{"compound": "ordered In0.5Al0.5P", "space_group": "P3m1, trigonal", "system": "-0.75% uniaxial strain along [0001]", "method": "M08-SO", "calculated electronic band gap [eV]": 3.99, "measured": "In0.5Al0.5P (zincblende random alloy, F-43m): smallest direct gap 2.6 eV (film, low-temperature optical absorption)"}
{"compound": "AgCuHfSe3", "space_group": "Cmcm, orthorhombic", "method": "DFT-PBEsol", "remark": "without LO-TO splitting", "highest optical phonon frequency at Γ [1/cm]": 209}
{"compound": "Be2SnGeAs4", "space_group": "I-4", "method": "DFT-r2SCAN", "calculated minimum vertical band gap [eV]": 1.227}
{"compound": "CdIn4Bi4S", "space_group": "R3m, rhombohedral", "method": "DFT-PBEsol", "remark": "without LO-TO splitting", "highest optical phonon frequency at Γ [1/cm]": 272}
{"compound": "Mg7Se2Te5", "space_group": "R3m, rhombohedral", "method": "PBEsol0+SOC", "calculated electronic band gap [eV]": 3.02}
{"compound": "MgZn4HgO6", "space_group": "C2, monoclinic", "method": "DFT-r2SCAN", "mh* (harmonic average over directions) [m_0]": 1.035}
{"compound": "Ti2WCu", "space_group": "P4/mmm, tetragonal", "method": "PET-OMat-S (machine-learned potential)", "lowest Γ-point phonon frequency excluding acoustic modes (imaginary reported as negative) [1/cm]": 135.7}
{"compound": "La2AgAu", "space_group": "R-3m", "method": "DFT-HSE06", "E_f [eV per atom]": -0.37}
{"compound": "AlSiCN", "space_group": "P3m1, trigonal", "system": "at 8 GPa", "method": "DFT-r2SCAN", "lattice parameter a [Å]": 3.056, "unit cell dimension c [Å]": 4.957, "density ρ [g/cc]": 3.359, "average nearest-neighbor distance [Å]": 1.827, "min. Si–1NN distance [Å]": 1.792, "maximum distance from Si to its first-shell neighbors [Å]": 1.849}
{"compound": "Cd3ZnSe3Te", "space_group": "Cm, monoclinic", "system": "at 3 GPa", "method": "DFT-HSE06", "calculated electronic band gap [eV]": 1.46}
{"compound": "Ca2HgO3", "space_group": "R-3m, rhombohedral", "method": "DFT-r2SCAN", "mh* (harmonic average over directions) [m_0]": 1.166}
{"compound": "ScB2C2", "space_group": "I4/mcm, tetragonal", "method": "PET-MAD-S 1.6 (machine-learned potential)", "E_f [eV per atom]": -0.49}
{"compound": "Pt6InGe", "space_group": "I-42m", "method": "DFT-r2SCAN", "E_f [eV per atom]": -0.35}
{"compound": "TaRhCu2", "space_group": "I-4m2, tetragonal", "method": "MS1", "E_f [eV per atom]": -0.21}
{"compound": "HgZn5S4Te2", "space_group": "R3, rhombohedral", "method": "DFT (LDA)", "remark": "without LO-TO splitting", "highest optical phonon frequency at Γ [1/cm]": 356}
{"compound": "Hf2NbSn", "space_group": "P4/mmm, tetragonal", "method": "DFT-r2SCAN", "E_f [eV per atom]": -0.29}
{"compound": "MgCd2ZnSO3", "space_group": "Pm", "system": "+1.6% uniaxial strain along [010], other dimensions held", "method": "SevenNet-0 (machine-learned potential)", "E_strain [meV/atom]": 1.518, "uniaxial stress (+ tensile, − compressive) [GPa]": 1.832}
{"compound": "Hf4AlPb", "space_group": "I422, tetragonal", "method": "optB88-vdW", "E_f [eV per atom]": -0.09}
{"compound": "Tl3VO4", "space_group": "Imm2, orthorhombic", "system": "+0.75% uniaxial strain along [100]", "method": "DFT-PBEsol", "V/N [Å3/atom]": 19.2}
{"compound": "YTi2Al6", "space_group": "P6/mmm, hexagonal", "method": "DFT-r2SCAN", "near-Fermi-level density of states (DOS, window half-width ≈ 0.2 eV) [states/eV per atom]": 0.476}
{"compound": "GaGe3C3N", "space_group": "Pm, monoclinic", "method": "BEEF-vdW", "V/N [Å3/atom]": 12.2}
{"compound": "hexagonal FeGe", "space_group": "P6/mmm", "system": "+3% biaxial strain in the (10-10) plane", "method": "DFT-HSE06", "calculated electronic band gap [eV]": 0.00, "measured": "unstrained FeGe (hexagonal kagome (CoSn type), P6/mmm): band gap 0 eV (metallic, no gap)"}
{"compound": "ZnAl2SnN4", "space_group": "Pm, monoclinic", "method": "DFT (LDA)", "calculated minimum vertical band gap [eV]": 0.971}
{"compound": "K2NaZnF6", "space_group": "Fm-3m", "method": "SevenNet-0 (machine-learned potential)", "bulk elastic modulus [GPa]": 40}
{"compound": "YLaO3", "space_group": "R32", "method": "mTASK", "calculated minimum vertical band gap [eV]": 6.265}
{"compound": "Bi2PbSnO6", "space_group": "R-3, rhombohedral", "method": "DFT-PBEsol", "density ρ [g/cc]": 8.585, "average nearest-neighbor distance [Å]": 2.172, "lattice parameter a [Å]": 6.245, "unit cell dimension c [Å]": 14.43, "average distance from the Bi site to its 6 nearest neighbors [Å]": 2.391}
{"compound": "MgZnCuInS4", "space_group": "I-4", "method": "MN12-SX", "calculated electronic band gap [eV]": 1.96}
{"compound": "MgPdF6", "space_group": "Fm-3m, cubic", "method": "evGW0@PBEsol", "calculated minimum vertical band gap [eV]": 5.982}
{"compound": "Na2InGaSe4", "space_group": "I-4, tetragonal", "method": "DFT-r2SCAN", "mh* (harmonic average over directions) [m_0]": 0.557, "frequency of the highest optical mode at Γ in the computed cell [1/cm]": 247.8, "NaGaSe2–NaInSe2 mixing energy (I-42d endmembers as reference) [meV/atom]": 1.892}
{"compound": "W2Ru2GeSi7", "space_group": "P4mm, tetragonal", "method": "DFT-r2SCAN", "E_f [eV per atom]": -0.21}
{"compound": "HfSeH2", "space_group": "R3m, rhombohedral", "method": "vdW-DF3-opt1", "GH [GPa]": 76.12, "VRH Young's modulus [GPa]": 187.1, "C11 [GPa]": 244.8, "C12 [GPa]": 67.30, "C13 [GPa]": 39.14}
{"compound": "ScAg2In4", "space_group": "P4/mmm, tetragonal", "method": "DFT-r2SCAN", "lattice parameter a [Å]": 4.666, "unit cell dimension c [Å]": 7.091, "density ρ [g/cc]": 7.746, "average nearest-neighbor distance [Å]": 2.894}